Computed values

HSEsol gives clinopyroxene CaZnGe2O6 in C2/c a formation energy of -2.10 eV per atom.
r²SCAN gives rhombohedral lithium antimony hexafluoride in R-3 a formation energy of -2.74 eV per atom.
r²SCAN+rVV10 predicts that K3Au3Br8 in C2/c has a formation energy of -0.97 eV per atom.
r²SCAN predicts that trigonal Sc9Mg3O2 in P-3m1 has a formation energy of -0.92 eV per atom.
r²SCAN+rVV10 predicts that monoclinic Na2AgIn3 in Cm has a formation energy of -0.16 eV per atom.
r²SCAN gives monoclinic La2RhAu in P2_1/m a formation energy of -0.85 eV per atom.
r²SCAN+rVV10 gives tetragonal Ti2MoPd in P4/mmm a formation energy of -0.43 eV per atom.
HSE predicts that orthorhombic BaSnS3 in Pnma has a formation energy of -1.23 eV per atom.
r²SCAN predicts that orthorhombic Ca4Mn2O7 in Cmce has a formation energy of -2.82 eV per atom.
r²SCAN predicts that trigonal LiEuCu2Ge2 in P-3m1 has a formation energy of -0.43 eV per atom.
r²SCAN gives monoclinic Ce2W2Si2C in C2/m a formation energy of -0.50 eV per atom.
r²SCAN predicts that Zr6GaTe2 in P-62m has a formation energy of -0.69 eV per atom.
r²SCAN gives NaNi6Ge4 in R-3m a formation energy of -0.22 eV per atom.
r²SCAN gives tetragonal Nb4VGe3 in I4/mcm a formation energy of -0.55 eV per atom.
r²SCAN+rVV10 gives tetragonal ordered CdSn0.5Ge0.5P2 in I-4 a formation energy of -0.16 eV per atom.
Measurements on InTe (I4/mcm) find a formation enthalpy of -71.2 kJ/mol (298.15 K, direct synthesis in a calorimetric bomb). r²SCAN+rVV10 predicts that NaCl-type indium(II) telluride has a formation energy of -0.39 eV per atom.
r²SCAN gives MgPt2Si2 in C2/m a formation energy of -0.73 eV per atom.
r²SCAN+U gives monoclinic ordered W0.875Mo0.125Si2O6 in C2 a formation energy of -2.66 eV per atom.
r²SCAN gives monoclinic NaNi3O5 in P2_1/m a formation energy of -1.16 eV per atom.
r²SCAN+rVV10 predicts that tetragonal SrGe3 in I4/mmm has a formation energy of -0.32 eV per atom.
r²SCAN gives triclinic CuZn4Sn3P16O48 in P1 a formation energy of -2.10 eV per atom.
r²SCAN+rVV10 predicts that orthorhombic Zr2Zn3Al in Pmm2 has a formation energy of -0.43 eV per atom.
r²SCAN predicts that orthorhombic ordered Ta0.25Nb0.75C in Cmmm has a formation energy of -0.65 eV per atom.
r²SCAN gives monoclinic BaMg2Ga2N4 in Cm a formation energy of -0.80 eV per atom.